Computed values

Q: What does DSH give for oxygen-site bromine ($\mathrm{Br_{O}}$) (2-fold site) in benitoite-type BaSi$_{4}$O$_{9}$ (1/18 substitution) (remark: doubtful)?
A: The calculated max. energy gap near E$_{F}$ is 3.907 eV.

Task: estimate the evGW0@r2SCAN result for MgGa2O4 (R3m).
Answer: calculated band-gap energy 5.2 eV

Task: estimate the HSE06 result for Mg3ZnO4 (C2/m).
Answer: calculated max. energy gap near E$_{F}$ 4.186 eV and calculated gap between the highest occupied and lowest unoccupied levels 4.186 eV

Task: estimate the HSEsol result for the (100) face of ordered Mg$_{0.2}$Zn$_{0.8}$Se (I-4) (18.0-Å-thick slab).
Answer: EA 4.4 eV

Task: estimate the optB88-vdW result for lanthanum-site scandium ($\mathrm{Sc_{La}}$) in La$_{2}$Y$_{2}$Zr$_{3}$O$_{12}$ (R-3) (1/4 substitution).
Answer: calculated max. energy gap near E$_{F}$ 3.974 eV and calculated gap between the highest occupied and lowest unoccupied levels 3.974 eV

Task: estimate the HSE06 result for silver-site iridium ($\mathrm{Ir_{Ag}}$) in AgAlO$_{2}$ (Pna2$_{1}$) (1/8 substitution).
Answer: calculated max. energy gap near E$_{F}$ 1.647 eV and calculated gap between the highest occupied and lowest unoccupied levels 1.647 eV
When AgAlO2 (Pna21) is measured, the optical gap is 2.8 eV (give or take 0.1, at an unstated temperature, by diffuse reflectance, on a powder).

Task: estimate the mBEEF result for a neutral vacancy on the platinum sublattice ($\mathrm{V_{Pt}}$) (site 4 of 4) in Pt$_{9}$AuCu$_{2}$ (P4/mmm) (calculated in a cell of 48 atoms).
Answer: density of states within about 0.4 eV of the Fermi energy 0.875 states/eV per atom

Task: estimate the optPBE-vdW result for a neutral Cu-on-Mn antisite in MnCu2Ga (P4/mmm) (32-atom cell, from the pure elements) (remark: doubtful: it includes the strain energy of another functional's geometry).
Answer: energy of formation 0.1 eV

Task: estimate the PBEsol result for zirconium-site indium ($\mathrm{In_{Zr}}$) in Zr$_{3}$SnO$_{8}$ (P-43m) (1/12 substitution).
Answer: net magnetic moment of the simulation cell (spin only) 0.996 μ_B and maximum local spin moment 0.043 μ_B

Q: What does PBEsol give for Ba$_{2}$La$_{4}$Sb$_{3}$O$_{2}$ (I4/mmm)?
A: The density of states within about 0.4 eV of the Fermi energy is 0.455 states/eV per atom.

Q: What does SevenNet-0 (machine-learned potential) give for SrGaTaO$_{5}$ (C2/c)?
A: The formation energy is -2.7 eV/atom.

Q: What does PBEsol give for the (100) face of Zn$_{2}$AlNO$_{2}$ (Cmc2$_{1}$) (4.7-Å-thick slab)?
A: The ionization potential (IP) is 5.6 eV.